| formula | symmetry | case | method | remark | result | experiment |
|---|---|---|---|---|---|---|
| ordered Hf0.5Zr0.5O2 | P-1 | - | DFT (r2SCAN) | - | mass density 7.92 g/cc; cohesive energy (E_coh) 7.67 eV atom⁻¹ | - |
| alpha-Zn2V2O7 | C2/c | - | DFT (r2SCAN) | - | net magnetic moment μ 0.0 μB per atom | - |
| ScPb | Fm-3m | (211) surface | r2SCAN+rVV10 | perhaps lowered by a distortion | γ_surf 1.0 J/m^2 | - |
| KZr2S2 | P-3m1 | - | DFT (r2SCAN) | - | formation energy per atom -1.3 eV atom⁻¹ | - |
| 20 µm, 2×10¹⁵ cm⁻³ doped 3C-SiC drift region | - | - | VASP (PBE) | an upper limit | log10(J_tunnel) at VBR -20 A/cm² | - |
| SrTaAsS | P63mc | (11-21) facet | DFT (r2SCAN) | - | γ_surf 0.7 J/m^2 | - |
| SbPO4 | P21/m | - | DFT (r2SCAN) | - | atomic volume 14 Å3/atom | - |
| KLiZnO2 | C2/m | - | DFT (r2SCAN) | - | mass density 3.75 g/cc; energy relative to competing phases -29 meV/atom; cohesive energy (E_coh) 3.63 eV atom⁻¹ | - |
| Zr2ReOs | Fm-3m | (1 1 0) facet | DFT (r2SCAN) | - | γ_surf 2.6 J/m^2 | - |
| Li2TiCl6 | C2/m | - | r2SCAN+rVV10 | - | formation energy per atom -2.0 eV atom⁻¹ | - |
| SrCeN2 | R-3m | - | hybrid DFT (HSE06) | - | net magnetic moment μ 0.0 μB per atom | - |
| RhPb | P6/mmm | (10-10) facet | DFT (PBE) | - | γ_surf 0.9 J/m^2 | - |
| MoSe2: monolayer MoSe2 with 1 F, 2 Mo, 1 O and 2 H added, structure 701e43 | - | - | DFT (r2SCAN) | - | E_rel (start = 0) -1.20 eV | - |
| AlTaO4 | I41md | - | DFT (r2SCAN) | - | electronic part of the relative permittivity at the r²SCAN level 4.31 | - |
| ScNi3Ru3P4 | P-6m2 | - | DFT (r2SCAN) | - | mass density 7.61 g/cc; cohesive energy (E_coh) 5.32 eV atom⁻¹; electronic density of states at the Fermi level N(EF) 0.36 per eV per atom | - |
| Pb(IO3)2 | P-3 | - | r2SCAN+rVV10, averaged at 300 K | - | avg. mh* 0.84 mₑ | - |
| SiCl4 at a reaction temperature of 150 °C | - | - | B3LYP-D3(BJ) | - | ETS(oxide) 0.74 eV; oxide-surface reaction energy -0.55 eV | - |
| Na2Si2O5 | P21/c | - | DD-r2SCANH | - | difference between the lowest direct and fundamental band gaps (E_dir − Eg) in DD-r2SCANH 0.00 eV | - |
| Si: the Si(001) surface with 3 Ge added, structure 611358 | - | - | Our DFT code (PBEsol) | - | E_rel (start = 0) 0.09 eV | - |
| Li4Ca2MgSi2N6 | C2/m | - | DFT (r2SCAN) | - | atomic volume 11 Å3/atom | - |
| K3SbSe4 | Cmc21 | - | r2SCAN+rVV10 | - | formation energy per atom -1.0 eV atom⁻¹ | - |
| Ba3SiO5 | I4/mcm | - | DFT (r2SCAN) | - | atomic volume 17 Å3/atom | volume 16.62 Å³/atom (diffraction) |
| cubic perovskite PbZrO3 | - | (1 0 0) facet | HSE06, with the vacuum from r2SCAN+rVV10 | - | ionization energy (HSE06) 5.89 eV; EA (HSE06) 2.40 eV | - |
| Ni3Al2Si | Cmmm | hydrogen interstitial defect | DFT (r2SCAN) | - | binding energy (BE) of one additional H atom -0.77 eV; effective volume of one added hydrogen atom 3.0 Å³; H-induced change in net cell magnetic moment (one atom added) 0.00 μB | - |